formula  space group  case  theory  remark  top zone-centre optical mode [cm^-1]  measured
Be7CdS5Se3  P3m1  (0001)-plane biaxial strain: +1%  r²SCAN  without LO-TO splitting  633  -
IrPdGeSi  Cmmm  -  GGA-PBEsol  without LO-TO splitting  449  -
ordered In0.6Al0.4P0.4Sb0.6  R3m  -  SevenNet-0 (machine-learned potential)  without LO-TO splitting  414  -
lithium thiophosphate (Li3PS4)  P-43m  -  PET-OMAD-S (machine-learned potential)  without LO-TO splitting  527  -
Cd3Be2STe4  R3m  -  PET-OMAD-S (machine-learned potential)  without LO-TO splitting  496  -
Y2SbTe  R3m  -  GGA-PBEsol  without LO-TO splitting  184  -
HgAg2GeS2TeSe  P1  in the Ag2HgSnS2TeSe lattice  GGA-PBEsol  without LO-TO splitting  318  -
Al3AgSb2Te2  P-4m2  -  GGA-PBEsol  without LO-TO splitting  339  -
AgLuFr2Br6  Fm-3m  uniaxial strain ∥ [110]: +1.5%, transverse dimensions constant  GGA-PBEsol  without LO-TO splitting  180  -
CuCo2Ti3  P4/mmm  +3% (001) biaxial strain, out-of-plane dimension fixed  r²SCAN  doubtful; without LO-TO splitting  271  -
Sb4O2S2TeSe  Cm  +1% [010] uniaxial strain  r2SCAN+D3(BJ)  without LO-TO splitting  585  -
Ga5AsSb4  R3m  -  r²SCAN  without LO-TO splitting  251  -
CuO  P42/mmc  -  GGA-PBEsol  without LO-TO splitting  536  CuO (monoclinic (tenorite), C2/c): highest zone-centre phonon = 625 cm⁻¹ (powder, 300 K, Raman spectroscopy)
PdPbS4  C2/m  on the lattice of PdSnS4  rVV10  without LO-TO splitting  305  -
Si2S3O  C2  -  r²SCAN  without LO-TO splitting  965  -
Be7HgS5Se3  P3m1  -  PET-OMat-S+D3(BJ) (machine-learned potential)  without LO-TO splitting  654  -
PtTa  P4/nmm  (100)-plane biaxial strain: -1.5%  PET-OMat-S (machine-learned potential)  without LO-TO splitting  186  -
AuPtAg10  Fmmm  +3% (100) biaxial strain, out-of-plane dimension fixed  EAM (force field)  without LO-TO splitting  166  -
Sr2BaCd  P4mm  -  GGA-PBEsol  without LO-TO splitting  100  -
Ga4Ca2Sr  Immm  +3.6% (001) biaxial strain, out-of-plane dimension fixed  PET-OMAD-S (machine-learned potential)  without LO-TO splitting  186  -
LaAu2B2C  I4/mmm  -  HSE  without LO-TO splitting  1414  -
Co3Ni  Pm-3m  at 1.5 GPa  MEAM (force field)  without LO-TO splitting  285  -
HfScYMgO6  R3  (0001)-plane biaxial strain: -3.6%  GGA-PBEsol  without LO-TO splitting  699  -
SnNiScLi  F-43m  -  rVV10  without LO-TO splitting  388  -
IrAuCu2  R3m  on the lattice of NiAuCu2  GGA-PBEsol  without LO-TO splitting  308  -
Sn2CdPbSe4  Pmmm  shear strain of +2.25% between the [100] and [010] directions  r²SCAN  without LO-TO splitting  149  -
AuLaMgP2  P3m1  -  GGA-PBEsol  without LO-TO splitting  333  -
LuAl2N3  Imm2  -  GGA-PBEsol  without LO-TO splitting  680  -
ZnPdZr4  Cmmm  -  GGA-PBEsol  without LO-TO splitting  215  -
Al4NAs2Bi  I-4  -  HSE  without LO-TO splitting  558  -
AlCuMg  Imma  P = 5 GPa  PET-OMAD-S (machine-learned potential)  without LO-TO splitting  469  -
PdPtSn2S8  P-1  +3.6% biaxial strain in the (100) plane, other dimensions held  rVV10  without LO-TO splitting  301  -